First-principles data

When C4H5N3O2 (space group P1) (under 2 GPa pressure) is calculated with sX-LDA, the calculated electronic band gap is 2.58 eV.
When Zr3NbTi2Ge4 (space group Amm2) (-0.8% biaxial strain in the (100) plane) is calculated with PBEsol+DMFT, the calculated electronic band gap is 0.00 eV.
We ran HISS on C48H26N20 (space group P-1) (under 3 GPa pressure) (remark: doubtful: the gap is so narrow that the bands may be crossed or inverted) and found that its calculated electronic band gap is 0.12 eV.
When A15 Ta3Sn is calculated with OFR2, the calculated electronic band gap is 0.00 eV. In experiments on it, the band gap is 0 eV (A15, a metal, no gap).
We ran HSE on W3VS8 (space group P-6m2) (with the lattice vectors of W3VSe8) and found that its calculated electronic band gap is 0.00 eV.
We ran GGA-PBEsol on BaCaIn2Bi4 (space group Imma) and found that its calculated electronic band gap is 0.00 eV.
When NiO (space group R-3m) is calculated with GGA-PBEsol, the calculated electronic band gap is 0.73 eV. Measurements on it find a band gap of 4.0 eV (powder, O K-edge x-ray emission and absorption).
We ran PBEsol+DMFT on Nb2AuAl (space group I4/mmm) and found that its calculated electronic band gap is 0.00 eV.
When Sc2TaC2 (space group C2/c) (-3% biaxial strain in the (001) plane) is calculated with GGA-PBEsol, the calculated electronic band gap is 0.00 eV.
When Nb3Ni4 (space group I4/mmm) (biaxially strained by +1.5% in the (110) plane) is calculated with SOGGA, the calculated electronic band gap is 0.00 eV.
We ran HSE12s on GeSi7C2 (space group Imm2) (at 1.5 GPa) and found that its calculated electronic band gap is 0.00 eV.
When Pb2CdSnTe4 (space group R3m) is calculated with HSE, the calculated electronic band gap is 0.55 eV.
We ran HSE on CrTe2 (space group Pnnm) ((001) biaxial strain, ε∥ = +1%, ε⊥ = 0) (remark: not the ground state) and found that its calculated electronic band gap is 0.00 eV.
We ran r²SCAN on Pd3TeSSe4 (space group P3m1) (biaxially strained by +1.5% in the (0001) plane) and found that its calculated electronic band gap is 0.00 eV.
We ran HSE on Cs2Zn2SbP (space group P-6m2) (P-6m2 configuration, 0% heteroatomic pairs) and found that its calculated electronic band gap is 0.41 eV.
When TaCoCu4 (space group F-43m) is calculated with rMS-RPBEl, the calculated electronic band gap is 0.00 eV.
We ran HSE06+D3(BJ) on CS2 (space group Pbcn) (under 6 GPa pressure) and found that its calculated electronic band gap is 2.42 eV.
We ran BEEF-vdW on InGa6N4Sb3 (space group Cm) and found that its calculated electronic band gap is 0.00 eV.
When RbNiO6I (space group P312) (under 1.5 GPa pressure) is calculated with HSE, the calculated electronic band gap is 3.27 eV.
When Cd4SeTe3 (space group P3m1) is calculated with TM, the calculated electronic band gap is 0.63 eV.
When Nb3Mo2Ru (space group Cmmm) (biaxially strained by +1.5% in the (001) plane) is calculated with GGA-PBEsol, the calculated electronic band gap is 0.00 eV.
We ran HSEsol on Ni3Sb2 (space group Ibam) and found that its calculated electronic band gap is 0.00 eV.
When La3NbO7 (space group Cmcm) is calculated with HSE, the calculated electronic band gap is 4.47 eV. In the lab, La3NbO7 (phase not stated) shows a band gap of 3.9 eV (powder).
When SrPtO3 (space group P63/mmc) is calculated with M11, the calculated electronic band gap is 8.66 eV.